Simulation summary

## Nb3CN2 in P-62m
HISS results
electronic DOS in a window of about ±0.2 eV centered on the Fermi energy: 0.374 states/eV per atom

## In4NAs3 in P3m1, at 3 GPa
AM05 results
electronic DOS in a window of about ±0.2 eV centered on the Fermi energy: 0.094 states/eV per atom

## Ca2Au3 in P-3m1
LDA results
electronic DOS in a window of about ±0.2 eV centered on the Fermi energy: 0.314 states/eV per atom

## Sr3MgO in Pm-3m
WC results
electronic DOS in a window of about ±0.2 eV centered on the Fermi energy: 0.758 states/eV per atom

## MgLa2Al in P4/mmm
HSE06 results
electronic DOS in a window of about ±0.2 eV centered on the Fermi energy: 0.715 states/eV per atom
avg. Fermi velocity vF: 2.790 10⁵ m/s

## BaMgAg in P4/nmm
HSEsol results
remark: doubtful: the average over energy may be far from the value at the Fermi level itself, and can even change the other way
electronic DOS in a window of about ±0.2 eV centered on the Fermi energy: 0.762 states/eV per atom

## beta-ErH2, +2% biaxial strain in the (110) plane
PBEsol+SOC results
electronic DOS in a window of about ±0.2 eV centered on the Fermi energy: 2.234 states/eV per atom
maximum spin magnetic moment on a single atom: 2.376 μ_B
maximum absolute local orbital moment: 3.061 μ_B
expt.: unstrained ErH2 (Fm-3m): ordered moment = 2.75 μB (powder, for Er, 166Er Mössbauer hyperfine field)

## SbAl2B2As5 in R3m
r2SCAN results
electronic DOS in a window of about ±0.2 eV centered on the Fermi energy: 0.381 states/eV per atom

## CrFeCoPb in F-43m, on the lattice of CrFeCoGe
r2SCAN results
electronic DOS in a window of about ±0.2 eV centered on the Fermi energy: 0.507 states/eV per atom
avg. Fermi velocity vF: 2.709 10⁵ m/s
spin polarization P close to the Fermi level: 65.32 %
maximum spin magnetic moment on a single atom: 2.035 μ_B

## Hg5SSe4 in I4/mmm
HSE06 results
electronic DOS in a window of about ±0.2 eV centered on the Fermi energy: 0.327 states/eV per atom

## NbMoCu6 in P4/mmm
HSE06 results
electronic DOS in a window of about ±0.2 eV centered on the Fermi energy: 0.327 states/eV per atom
shear modulus (VRH average): 53.97 GPa
E_Hill: 146.7 GPa
elastic stiffness constant C11: 288.9 GPa
elastic stiffness constant C12: 67.76 GPa
elastic stiffness constant C13: 161.7 GPa

## HfTaNb2N4 in P4mm
PBEsol results
electronic DOS in a window of about ±0.2 eV centered on the Fermi energy: 0.418 states/eV per atom
shear modulus (VRH average): 154.8 GPa
E_Hill: 400.3 GPa
elastic stiffness constant C11: 545.2 GPa
elastic stiffness constant C12: 284.9 GPa
elastic stiffness constant C13: 163.8 GPa

## LiAg2Ge in Fm-3m
LDA results
electronic DOS in a window of about ±0.2 eV centered on the Fermi energy: 0.236 states/eV per atom
avg. Fermi velocity vF: 10.65 10⁵ m/s
shear modulus (VRH average): 28.61 GPa
E_Hill: 77.76 GPa
elastic stiffness constant C11: 103.8 GPa
elastic stiffness constant C12: 86.09 GPa

## WC-type RuB, +2.4% biaxial strain in the (11-20) plane
WC results
electronic DOS in a window of about ±0.2 eV centered on the Fermi energy: 0.287 states/eV per atom
avg. Fermi velocity vF: 6.357 10⁵ m/s

## Sc2Si3 in Imm2, on the lattice of Y2Si3
PBEsol results
electronic DOS in a window of about ±0.2 eV centered on the Fermi energy: 0.451 states/eV per atom
direction-averaged ωp: 2.688 eV
ρ0λ averaged over transport directions: 27.54 10⁻¹⁶ Ω m²

## CMn2 in P-3m1, on the lattice of CV2
r2SCAN results
electronic DOS in a window of about ±0.2 eV centered on the Fermi energy: 0.599 states/eV per atom
avg. Fermi velocity vF: 3.494 10⁵ m/s
spin polarization P close to the Fermi level: -36.60 %
maximum spin magnetic moment on a single atom: 2.742 μ_B

## Nb5CN4 in P-6m2
r2SCAN results
electronic DOS in a window of about ±0.2 eV centered on the Fermi energy: 0.289 states/eV per atom

## NbTa3 in Immm, at 8 GPa
PBEsol results
electronic DOS in a window of about ±0.2 eV centered on the Fermi energy: 1.272 states/eV per atom
avg. Fermi velocity vF: 4.843 10⁵ m/s

## Hf3NbC4 in Pmmm
optB88-vdW results
electronic DOS in a window of about ±0.2 eV centered on the Fermi energy: 0.228 states/eV per atom

## Ti2AlCu in P4/mmm, on the lattice of Ti2AlAg
PBEsol results
electronic DOS in a window of about ±0.2 eV centered on the Fermi energy: 1.240 states/eV per atom
avg. Fermi velocity vF: 2.938 10⁵ m/s
maximum spin magnetic moment on a single atom: 0.000 μ_B

## MoCoSi in P-62m
AM05 results
remark: doubtful: the average over energy may be far from the value at the Fermi level itself, and can even change the other way
electronic DOS in a window of about ±0.2 eV centered on the Fermi energy: 1.098 states/eV per atom

## Hf2CAl in R3m
r2SCAN+rVV10 results
electronic DOS in a window of about ±0.2 eV centered on the Fermi energy: 0.276 states/eV per atom
avg. Fermi velocity vF: 5.672 10⁵ m/s

## Sc3GeSe2 in Immm
LDA results
electronic DOS in a window of about ±0.2 eV centered on the Fermi energy: 0.328 states/eV per atom
shear modulus (VRH average): 60.72 GPa
E_Hill: 149.6 GPa
isotropic Poisson ratio (VRH): 0.232
polycrystalline P-wave velocity: 5.759 km s⁻¹
aggregate shear-wave velocity VS: 3.403 km s⁻¹

## Si5C3 in R3m, +2% uniaxial strain along [0001], other dimensions held
PBEsol results
electronic DOS in a window of about ±0.2 eV centered on the Fermi energy: 0.240 states/eV per atom
strain energy Es: 5.173 meV/atom
uniaxial stress σ (positive in tension): 6.108 GPa

## V5Pt in Cmmm
r2SCAN+SOC results
electronic DOS in a window of about ±0.2 eV centered on the Fermi energy: 0.802 states/eV per atom

## MgPt2Al in I4/mmm
HSE06 results
electronic DOS in a window of about ±0.2 eV centered on the Fermi energy: 0.181 states/eV per atom
avg. Fermi velocity vF: 12.63 10⁵ m/s
shear modulus (VRH average): 73.72 GPa
E_Hill: 193.5 GPa
elastic stiffness constant C11: 235.2 GPa
elastic stiffness constant C12: 148.4 GPa

## MoCu2 in C2/c
HSE06 results
electronic DOS in a window of about ±0.2 eV centered on the Fermi energy: 0.377 states/eV per atom

## NbBSe in R-3m, +1.5% uniaxial strain along [1-100], other dimensions held
rVV10 results
electronic DOS in a window of about ±0.2 eV centered on the Fermi energy: 0.243 states/eV per atom
strain energy Es: 2.756 meV/atom
uniaxial stress σ (positive in tension): 3.693 GPa

## TiFeB2 in Amm2
WC results
electronic DOS in a window of about ±0.2 eV centered on the Fermi energy: 0.480 states/eV per atom
avg. Fermi velocity vF: 2.628 10⁵ m/s
spin polarization P close to the Fermi level: 20.94 %
maximum spin magnetic moment on a single atom: 1.637 μ_B

## Zr2CuAl in I4/mmm
PBEsol results
electronic DOS in a window of about ±0.2 eV centered on the Fermi energy: 0.775 states/eV per atom
avg. Fermi velocity vF: 3.986 10⁵ m/s
shear modulus (VRH average): 39.31 GPa
E_Hill: 105.9 GPa
elastic stiffness constant C11: 158.6 GPa
elastic stiffness constant C12: 69.18 GPa

## Ni3Pd in I4/mmm, on the lattice of Pt3Pd
LDA results
electronic DOS in a window of about ±0.2 eV centered on the Fermi energy: 2.281 states/eV per atom
avg. Fermi velocity vF: 1.887 10⁵ m/s
spin polarization P close to the Fermi level: -83.16 %
maximum spin magnetic moment on a single atom: 0.807 μ_B

## IrAl2 in Immm, on the lattice of NiAl2
LDA results
electronic DOS in a window of about ±0.2 eV centered on the Fermi energy: 0.297 states/eV per atom
avg. Fermi velocity vF: 5.861 10⁵ m/s